| Compound | Symmetry | System | lab value | Functional | Remark | Result |
|---|---|---|---|---|---|---|
| Hg4BrF | I4mm | - | - | r²SCAN+rVV10 | - | computed Kane energy of the transition across the least direct gap 0.38 eV |
| NaTlS | P4/nmm | - | - | r²SCAN+rVV10 | - | density-of-states mass of the electrons 0.73 mₑ; electron mass in the lightest direction 0.29 mₑ; electron mass in the heaviest direction 0.30 mₑ; electrons' distance to the next band at their edge 0.76 eV; density-of-states mass of the holes 5.49 mₑ; hole mass in the lightest direction 0.99 mₑ |
| Sn3(PO4)F3 | R3 | - | volume 17.34 Å³/atom (diffraction) | r²SCAN+rVV10 | - | volume 17 Å³ per atom |
| Ho2Zr2O7 | Fd-3m | - | - | r2SCAN | - | electronic permittivity 4.40; lowest optical vibration at Γ 35 cm⁻¹; highest vibration at Γ, with the longitudinal shift 783 cm⁻¹; mean frequency of the polar vibrations 108 cm⁻¹ |
| CuCaSb2 | P4/nmm | - | - | PBEsol | - | net moment 0.0 μB per atom |
| ZrSF2 | C2/m | - | - | HSE06 | - | computed band gap 3.3 eV |
| Co4ScLaB4 | P4/mmm | - | - | anisotropic Eliashberg theory in PBEsol | - | superconducting temperature by anisotropic Eliashberg theory 0.0 K |
| InGeS3 | R-3 | - | - | HSE06 | - | computed band gap 2.0 eV |
| IrAsSe | P213 | - | IrAsSe (pyrite type, Pa-3): density 10.97 g/cm³ (298 K, X-ray density) | r2SCAN | - | density 10.79 g/cm³; energy above competing phases 8 meV/atom; cohesive energy 4.78 eV/atom |
| AgHg2Te2I | Cmc21 | - | - | HSE06 with spin-orbit coupling | - | band gap with spin-orbit coupling in HSE06 0.88 eV; spin splitting at the valence edge in HSE06 1 meV; Rashba coefficient of the valence edge in HSE06 0.10 eV Å; share of the valence edge's spins on one axis in HSE06 54 %; overall share of the valence edge's spins on one axis in HSE06 54 %; spin splitting at the conduction edge in HSE06 1 meV |
| scheelite-type sodium pertechnetate | - | - | - | DD-r²SCANH with spin-orbit coupling | - | excess of the least direct gap over the band gap by DD-r2SCANH 0.00 eV |
| KPO3 (potassium metaphosphate) | P21/c | - | KPO3 (monoclinic, P21/c): formation enthalpy -1246 kJ/mol, or -2.583 eV/atom | r2SCAN | - | energy of formation -2.4 eV per atom |
| NaCuAs | P4/nmm | - | - | PBE | - | net moment 0.0 μB per atom |
| PdMg2La | Cmcm | - | - | r2SCAN | - | energy of formation -0.5 eV per atom |
| WTiNa2O6 | P-1 | - | - | HSE06 | - | computed band gap 5.3 eV |
| NaMgPO4 (sodium magnesium phosphate) | Pnma | - | - | r²SCAN+rVV10 | - | net moment 0.0 μB per atom |
| FeLiRb2F6 | Fm-3m | - | - | r²SCAN+U | - | largest atomic moment 4.10 μB; magnetisation 0.00 T; lead of parallel spins over the best other order -1 meV per magnetic atom |
| LiRbBr2 | Cmc21 | - | - | r2SCAN | without LO-TO splitting | top optical phonon 347 cm⁻¹ |
| Li2PtH6 (lithium hexahydridoplatinate(IV)) | Fm-3m | - | - | r²SCAN, averaged at 300 K | - | mean hole mass 0.69 mₑ |
| vaterite-type HoBO3 | C2/c | - | - | r2SCAN | 4f moments left out | net moment 0.0 μB per atom |
| BeScSi | P63/mmc | - | - | r2SCAN | - | density 3.01 g/cm³; energy above competing phases -24 meV/atom; cohesive energy 4.79 eV/atom; states at Fermi level 0.41 per eV per atom |
| Ni2Sr8GeSi | P-6m2 | - | - | r2SCAN | - | net moment 0.0 μB per atom |
| ScOCl (scandium oxychloride) | Pmmn | - | - | r2SCAN | - | density 2.76 g/cm³ |
| Ag4I3Br | Pm-3m | - | - | r²SCAN+rVV10 | - | net moment 0.0 μB per atom |
| KAsS2 | C2/c | - | - | r²SCAN+rVV10 | without LO-TO splitting | top optical phonon 378 cm⁻¹ |
| Ti2SiC MAX phase | - | - | - | PBEsol | - | density 4.48 g/cm³; states at Fermi level 0.38 per eV per atom |
| AgKSb | P63/mmc | - | - | PBEsol | - | net moment 0.0 μB per atom |
| Ga4GeSiS4 | R3m | - | - | r2SCAN | - | density 3.75 g/cm³; energy above competing phases 29 meV/atom; cohesive energy 3.77 eV/atom |
| CaBeC | Pnma | - | - | r2SCAN | - | electronic permittivity 9.73 |
| SrThP2O8 | P-1 | temperature: 300 | - | Boltzmann equation in r²SCAN | - | mean lattice thermal conductivity in r2SCAN at 300 K 2.32 W/(m K); lattice thermal conductivity in its worst direction at 300 K by the Boltzmann equation in r2SCAN 2.08 W/(m K); ratio of the best direction's lattice thermal conductivity to the worst's at 300 K by the Boltzmann equation in r2SCAN 1.27; mean width of the phonons, as a share of their frequency, in r2SCAN at 300 K 2.3 %; share of the lattice thermal conductivity that is tunnelling between modes at 300 K by the Boltzmann equation in r2SCAN 16 % |
| Fe3Si | P63/mmc | - | Fe3Si (Cu2MnAl type, Fm-3m): ordered moment 2.15 μB (for Fe, Fe II site); Fe3Si (Fm-3m): saturation magnetisation 1.24 T | r2SCAN | - | largest atomic moment 2.51 μB; magnetisation 1.82 T; size of the spin polarisation at Fermi level 17 %; lead of parallel spins over the best other order 51 meV per magnetic atom |
| NbKN2 | I-42d | - | - | r2SCAN | - | net moment 0.0 μB per atom |